crystal, symmetry, case, functional, remark, result, measured
cubic AlC4Ti3, "Pm-3m, No. 221", C_i defect, r2SCAN, -, binding energy (BE) of one additional C atom 0.58 eV; relaxation volume of one C interstitial 6.2 Å³; C-induced change in net cell magnetic moment (one atom added) 0.00 μB, -
trigonal C2Cr3Ge2Ti, "P3m1, No. 156", -, r2SCAN, -, bulk modulus B 104 GPa, -
orthorhombic Ag2GeHgS2Te2, "Pmn2_1, No. 31", -, HSE06, -, calculated lowest direct bandgap 1.16 eV; calculated energy gap including spin-orbit interaction 1.07 eV, -
Ni24Ge8N, Pm-3m, no spin, r2SCAN, -, formation energy -0.19 eV per atom, -
orthorhombic Au2BiCa2, "Cmmm, No. 65", (041) facet, r²SCAN+rVV10, -, E_surf 0.77 J/m2, -
tetragonal B2FeIr5Sc2, "P4/mbm, No. 127", (311) facet, RPBE, -, RPBE ΔE_ads(*H) -0.86 eV; RPBE ΔE_ads(*O) -1.13 eV; ΔE_H* − ΔE_O* (RPBE) 0.27 eV, -
tetragonal Ag2GeMgTe4, "I-42m, No. 121", -, HSE06, -, calculated electronic band gap 0.80 eV, -
tetragonal BaGe2P2, "P4_2mc, No. 105", -, G0W0 from r²SCAN (with r²SCAN's spin-orbit coupling added), -, calculated spin-orbit-corrected G0W0 minimum direct gap 1.42 eV; lowest direct bandgap relative to the fundamental bandgap (one-shot GW with spin-orbit interaction) 0.10 eV, -
rock-salt YBi, Fm-3m, (100) surface, r²SCAN+rVV10, -, vacuum work function 4.00 eV, -
perovskite InLaO3, -, start: r²SCAN, GW (G0W0 from r²SCAN), -, calculated electronic band gap 4.70 eV, -
monoclinic Ca3O12SrTi4, "Pm, No. 6", -, HSE06, -, calculated electronic band gap 3.90 eV, -
monoclinic C3Mo2Ta2, "C2/m, No. 12", -, r2SCAN, -, formation energy -0.41 eV per atom, -
monoclinic Nd5Te7, "C2/m, No. 12", -, r2SCAN, 4f moments left out, magnetic moment 0.00 μB per atom, -
orthorhombic BaGe2Mg5, "Immm, No. 71", -, "r²SCAN, harmonic", -, "lowest Γ-point optical phonon frequency (r2SCAN, negative if imaginary) 76 cm^-1; r2SCAN maximum zone-center phonon frequency without the nonanalytic correction 318 cm^-1; minimum r2SCAN phonon frequency at cell-doubling zone-boundary points (negative if imaginary) 60 cm^-1; softest unstable phonon frequency calculated with the r2SCAN functional (negative, or 0 if there is none) 0 cm^-1; highest phonon frequency calculated with r2SCAN 318 cm^-1; first moment of the normalized r2SCAN phonon density of states 167 cm^-1", -
cubic Ba2CaMoO6, "Fm-3m, No. 225", (111) facet, r²SCAN+rVV10, -, E_surf 1.32 J/m2, -
monoclinic AlO4W, "C2/m, No. 12", (31-1) facet, r²SCAN+U, -, E_surf 1.54 J/m2, -
monoclinic AlLiMgSe3, "Cc, No. 9", H_i defect, "the study of a defect (r²SCAN, against HSE06's band edges)", -, E_f(defect) at E_F = (E_V + E_C)/2 for the most favorable chemical potentials 1.69 eV, -
orthorhombic BaIrZn3, "Imma, No. 74", (101) facet, r²SCAN+rVV10, -, vacuum work function 2.61 eV, -
orthorhombic AsAu3Ca2, "Fmmm, No. 69", (102) facet, r2SCAN, -, E_surf 0.68 J/m2, -
SrMg5Ge2, Immm, interstitial B, r2SCAN, -, binding energy (BE) of one additional B atom -1.92 eV; relaxation volume of one B interstitial 15.2 Å³; B-induced change in net cell magnetic moment (one atom added) 0.70 μB, -
Dy2HfO5, Cmcm, -, "the study of doping limits (r²SCAN, against HSE06's band edges)", -, E_C − E_F at the n-type doping limit 0.47 eV; p-type dopability limit above the valence band edge 1.96 eV, -
orthorhombic CoGe3Mn2, "Cmmm, No. 65", -, r2SCAN, -, magnetic moment 0.00 μB per atom, -
rhombohedral AlSbTeZn, "R3m, No. 160", -, HSE06+D3, -, formation energy -0.34 eV per atom, -
orthorhombic O6TaTbTi, "Pna2_1, No. 33", -, HSE06, 4f moments left out, magnetic moment 0.00 μB per atom, -
rhombohedral GeSc2Te, "R-3m, No. 166", "V_Te^{0} defect, under tellurium-rich conditions", r2SCAN, -, defect formation energy 3.67 eV, -
tetragonal Ge5Ir4, "P-4c2, No. 116", -, r²SCAN+rVV10, -, density 12.97 g/cm^3; energy relative to the most stable decomposition products -44 meV atom⁻¹; atomisation energy per atom 5.99 eV per atom, -
1T-GeI2, -, -, r²SCAN+U+rVV10, -, modulus of rigidity (G) 11 GPa; modulus of elasticity in tension 27 GPa, -
Pb2IrO6, Pbcn, "neutral O vacancy, O-rich", r2SCAN, -, defect formation energy 1.10 eV, -
orthorhombic AsGaO4, "C222_1, No. 20", -, HSE06, -, calculated lowest direct bandgap 5.50 eV; calculated energy gap including spin-orbit interaction 5.50 eV; density 3.64 g/cm^3; energy relative to the most stable decomposition products -83 meV atom⁻¹, "AsGaO4 (hexagonal, P3121): density = 4.2 g/cm³"
orthorhombic PtSr3Zn2, "Pnma, No. 62", -, r2SCAN, -, average volume per atom 29.7 Å^3/atom, -
rhombohedral Cu2GaSr, "R-3m, No. 166", -, r2SCAN, -, average volume per atom 20.7 Å^3/atom, volume = 20.96 Å³/atom (diffraction)
Pd4CdSi2, P42/mnm, (211) surface, r2SCAN, -, E_surf 1.19 J/m2, -